With r2SCAN+rVV10, we obtain for cerium plutonium bromide (CePuBr5) [P21/m] an atomic volume of 31.5 Å³/atom.

Calculations on intermetallic Hf2Rh [I4/mmm] with r²SCAN yield an atomic volume of 18.6 Å³/atom.

Calculations on C6H14N4O8S2 [Cc] with r2SCAN+rVV10 yield an atomic volume of 8.5 Å³/atom. Experimentally, C6H14N4O8S2 (Cc) has a volume of 8.63 Å³/atom (150 K, diffraction).

Calculations on intermetallic SrPd3In2 [P6/mmm] with r²SCAN yield an atomic volume of 21.1 Å³/atom.

With r2SCAN+U+rVV10, we obtain for ZrTiBr4 [Cm] an atomic volume of 25.5 Å³/atom.

Calculations on calcium scandium platinum silicide (Ca2ScPt7Si3) [I-4m2] with r²SCAN yield an atomic volume of 17.4 Å³/atom.

Calculations on intermetallic SrIr3Ga2 [P6/mmm] with r²SCAN yield an atomic volume of 17.7 Å³/atom.

Calculations on niobium cobalt boride (Nb2Co6B) [Fm-3m] with r²SCAN yield an atomic volume of 11.2 Å³/atom.

With r²SCAN, we obtain for calcium gold germanide (CaAuGe) [Imm2] an atomic volume of 21.0 Å³/atom. Experimentally, CaAuGe (Pnma) has a volume of 20.76 Å³/atom (diffraction).

Calculations on europium thorium arsenide (EuTh4As5) [C2/m] with r2SCAN+rVV10 yield an atomic volume of 27.1 Å³/atom.

With r²SCAN, we obtain for intermetallic Ba2MgPd4In3 [P-4m2] an atomic volume of 24.6 Å³/atom.

Calculations on TiV4Ir5 [Pmma] with r²SCAN yield an atomic volume of 13.9 Å³/atom.

Calculations on copper chromium protactinium oxide (CuCr2PaO8) [I-4m2] with r2SCAN+U yield an atomic volume of 12.7 Å³/atom.

With r²SCAN, we obtain for BaSrCa2Ni [P4/mmm] an atomic volume of 40.1 Å³/atom.

Calculations on PbCd(CO3)2 [R-3] with r²SCAN yield an atomic volume of 13.1 Å³/atom.

With r²SCAN, we obtain for intermetallic VPt6Ga [P4/mmm] an atomic volume of 14.8 Å³/atom.